DFT results

[B3LYP] In2Zn3S6 (P3m1): calculated minimum direct band gap = 0.68 eV; vs experimental value: band gap = 2.8 eV (optical absorption)
[HSE06+D3] rutile FeF2 (P42/mnm) (remark: D3 may have made this false): calculated minimum direct band gap = 3.85 eV